Computed values

The (10-10) surface of Sr3ZnTa2O9 (P-3m1) was studied in r2SCAN meta-GGA (remark: may be polar), where its surface energy equals 1.77 J/m².

Within MS2, LiPtBi (F-43m) is found to have a density of 10.98 g/cm³ and a states at Fermi level of 0.47 per eV per atom.

Within HSE06+D3, SrSnS3 (Pnma, No. 62) is found to have a calculated least direct gap of 1.94 eV, a density of 4.64 g/cm³ and an energy above competing phases of -32 meV/atom.

KAg3F6 (Cmmm, No. 65) was studied in r2SCAN meta-GGA, where its largest atomic moment equals 0.45 μB, its magnetisation equals 0.00 T and its size of the spin polarisation at Fermi level equals 84 %.

Within HSE06 hybrid DFT, alpha-BeSO4 is found to have a calculated band gap of 9.14 eV.

uzonite (As4S5) was studied in HSE06 hybrid DFT, where its calculated least direct gap equals 2.78 eV.

Ga8BiSb7 (F-43m) was studied in r²SCAN+rVV10, where its bulk modulus equals 54 GPa.

Within r2SCAN meta-GGA, SrSn3S4 (Pm, No. 6) is found to have a density of 4.65 g/cm³, an energy above competing phases of 36 meV/atom and a cohesive energy of 3.87 eV/atom.

Cu6ZrWS8 (F-43m) was studied in r²SCAN+rVV10, where its formation energy equals -0.63 eV per atom.

Within r2SCAN meta-GGA, Sr3MgTa2O9 (P-3m1, No. 164) is found to have a volume of 12.8 Å³ per atom.

Within r2SCAN meta-GGA, Cs2PaF7 (C2/c, No. 15) is found to have a volume of 18.4 Å³ per atom. In the lab, it shows a volume of 18.07 Å³/atom (100 K, diffraction).

A15 V3Pd was studied in r2SCAN meta-GGA, where its largest atomic moment equals 0.91 μB, its magnetisation equals 0.00 T, its size of the spin polarisation at Fermi level equals 0.00 % and its lead of parallel spins over the best other order equals -35.9 meV per magnetic atom.

Within r²SCAN+DMFT at 600 K with a fixed double counting, paramagnetic, Y4Co (Fdd2, No. 43) is found to have a paramagnet's gap by DMFT of 0.0 eV, a mass enhancement by DMFT of 1.02, an electronic heat capacity coefficient γ by DMFT, per formula unit of 15.7 mJ/(mol K²), a largest instantaneous local moment along one axis by DMFT of 1.34 μB and a paramagnet's largest lasting local moment along one axis by DMFT of 0.05 μB.

Within r²SCAN+D4, RhSbTe (P2_13, No. 198) is found to have a net magnetic moment of 0.00 μB per atom.

Sr4IrO6 (R-3c, No. 167) was studied in r2SCAN meta-GGA (remark: the magnetic order is undecided), where its largest atomic moment equals 0.47 μB, its magnetisation equals 0.07 T and its lead of parallel spins over the best other order equals 0.0 meV per magnetic atom.

RaI2 (Fm-3m, No. 225) was studied in r2SCAN meta-GGA, where its volume equals 51.2 Å³ per atom.